First-principles data

Within DFT (r2SCAN), a $\mathrm{Ru_{Al}}$ center in Al (space group I4/mmm) (with 6.25% ruthenium) is found to have a unit-cell parameter a of 2.795 Å, a lattice parameter c of 3.953 Å, a mean dopant-site bond length (CN = 12) of 2.759 Å and a relative change in volume per atom of -2.933 %.
In the lab, HfSiO4 (amorphous) shows a band gap of 6.0 eV. zircon-type HfSiO$_4$ was studied in TM, where its theoretical widest DOS gap near the Fermi level E$_F$ equals 5.460 eV and its theoretical electronic gap between occupied and empty levels equals 5.460 eV.
Within DFT (r2SCAN), Na substituting for Ca (site 3 of 3) in Ca5ZnO6 (space group C2/m) (1 in 20) is found to have a unit-cell parameter a of 5.761 Å, a b of 10.05 Å, a lattice parameter c of 5.731 Å, a mean dopant-site bond length (CN = 6) of 2.419 Å and a relative change in volume per atom of -0.017 %.
Within DFT (r2SCAN), a neutral O vacancy (next to 1 Ir) in Ba2IrO4 (space group I4/mmm) (35-atom cell) is found to have a displacement d$_{max}$ of the most displaced host atom of 0.226 Å.
Within r2SCAN+D3(BJ), a $\mathrm{P_{S}}$ center (site 3 of 8) in Mg$_2$HgZn$_5$S$_8$ (space group P3m1) (site fraction 1/24) (remark: doubtful) is found to have a net magnetic moment of the simulation cell (spin only) of 0.214 Bohr magnetons and a maximum spin magnetic moment on a single atom of 0.060 Bohr magnetons.
AlSbO$_4$ (space group C2/m) was studied in optB88-vdW, where its cell volume per atom equals 12.5 Å³/atom.
Within DFT (r2SCAN), the (100) surface of YNbSn (space group P4/nmm) (6.2 Å film) (remark: doubtful) is found to have a DOS near E$_F$ (about ±0.2 eV) of 1.147 states/eV per atom.
Experimentally, YbAl2 (Fd-3m) has a = 7.884 Å (powder XRD). YbAl2 (space group Fd-3m) was studied in DFT (r2SCAN), where its unit-cell parameter a equals 7.825 Å.
a Ca$_2$MgRh$_3$(10-10) slab (space group P6$_3$/mmc) (4.7 Å thick) was studied in hybrid DFT (HSE06) (remark: doubtful: it includes the strain energy of another functional's geometry), where its surface energy equals 1.14 J/m².
Within hybrid DFT (HSE06), the (001) surface of GdVO3 (space group Pnma) (10.5 Å film) (remark: not the ground state; doubtful: it includes the strain energy of another functional's geometry) is found to have a surface energy of 1.43 J/m².
Ta substituting for Ti in a sheet of TiS2 (11.1% Ta) was studied in DFT (PBEsol), where its DOS near E$_F$ (about ±0.4 eV) equals 0.317 states/eV per atom.
A (100) film of VPd2 (about 12 Å thick, with Cu for the outermost Pd) was studied in DFT (PBEsol), where its DOS near E$_F$ (about ±0.2 eV) equals 0.838 states/eV per atom.
A $\mathrm{Zn_{Au}}$ center in Pd$_3$AuBi$_6$Sb$_2$ (space group R-3) (site fraction 1/4) was studied in DFT (PBEsol), where its substitution energy E$_{sub}$ equals 0.53 eV.
The (001) surface of Ca2Pd6Ga (space group C2/m) (17.6 Å film) was studied in PET-MAD-S 1.6 (machine-learned potential), where its surface energy equals 1.09 J/m².
Within HISS, a K$_2$CdO$_2$(010) slab (space group Pbcn) (9.2 Å thick) is found to have a theoretical E$_g$^dir of 2.695 eV.
The (110) surface of SrScAgSSe2 (space group Cmcm) (3.8 Å film) was studied in r2SCAN+D3(BJ)-ATM, where its surface energy equals 0.80 J/m².